{"compound": "Ir3Te2", "space_group": "R32, rhombohedral", "method": "DFT-PBEsol", "remark": "without LO-TO splitting", "ω_max(Γ) [cm-1]": 206}
{"compound": "CaCuTiH6", "space_group": "F-43m, cubic", "method": "PET-OMat-S (machine-learned potential)", "remark": "without LO-TO splitting", "ω_max(Γ) [cm-1]": 1574}
{"compound": "Mn2NiGaN", "space_group": "P4/mmm, tetragonal", "method": "DFT-PBEsol", "remark": "without LO-TO splitting", "ω_max(Γ) [cm-1]": 673}
{"compound": "CsNaPdSi2", "space_group": "P-6m2, hexagonal", "method": "DFT-PBEsol", "remark": "without LO-TO splitting", "ω_max(Γ) [cm-1]": 663}
{"compound": "C6H8N2O2", "space_group": "P21/c, monoclinic", "system": "at 6 GPa", "method": "rVV10", "remark": "without LO-TO splitting", "ω_max(Γ) [cm-1]": 3144}
{"compound": "CO2", "space_group": "Pbcn", "system": "at 1.5 GPa", "method": "HSE06+D3", "remark": "without LO-TO splitting", "ω_max(Γ) [cm-1]": 2471, "expt.": "CO2 (alpha-CO2 (cubic), Pa-3): highest zone-centre phonon 2344 cm⁻¹ (film, 65 K, infrared transmission spectroscopy)"}
{"compound": "Mn3CoSn4", "space_group": "P4/mmm, tetragonal", "method": "MACE-MPA-0 (machine-learned potential)", "remark": "doubtful: it relaxed to a cell whose proportions differ from the given one's by over 8%; without LO-TO splitting", "ω_max(Γ) [cm-1]": 140}
{"compound": "Ba2Pd2Ag", "space_group": "C2/c", "method": "DFT-PBEsol", "remark": "without LO-TO splitting", "ω_max(Γ) [cm-1]": 150}
{"compound": "TaPd", "space_group": "P4/mmm, tetragonal", "method": "HSE12s", "remark": "without LO-TO splitting", "ω_max(Γ) [cm-1]": 179}
{"compound": "LaPdIn4Ga2", "space_group": "P4/mmm, tetragonal", "method": "SevenNet-0 (machine-learned potential)", "remark": "without LO-TO splitting", "ω_max(Γ) [cm-1]": 242}
{"compound": "Ca3CoO", "space_group": "Pm-3m, cubic", "method": "PET-OMat-S (machine-learned potential)", "remark": "without LO-TO splitting", "ω_max(Γ) [cm-1]": 279}
{"compound": "Fe4CoNi2", "space_group": "Fmm2, orthorhombic", "method": "PET-OMat-S (machine-learned potential)", "remark": "without LO-TO splitting", "ω_max(Γ) [cm-1]": 297}
{"compound": "GaVS4", "space_group": "Pnc2, orthorhombic", "method": "PET-OMAD-S (machine-learned potential)", "remark": "without LO-TO splitting", "ω_max(Γ) [cm-1]": 383}
{"compound": "Fe2AuNi4", "space_group": "Imm2", "method": "PET-OMat-S (machine-learned potential)", "remark": "without LO-TO splitting", "ω_max(Γ) [cm-1]": 260}
{"compound": "Mg2Cd3AuCu2", "space_group": "C222", "method": "SevenNet-l3i5 (machine-learned potential)", "remark": "without LO-TO splitting", "ω_max(Γ) [cm-1]": 251}
{"compound": "IrNi3Pt6Al2", "space_group": "P3m1, trigonal", "method": "PET-OMat-S (machine-learned potential)", "remark": "without LO-TO splitting", "ω_max(Γ) [cm-1]": 305}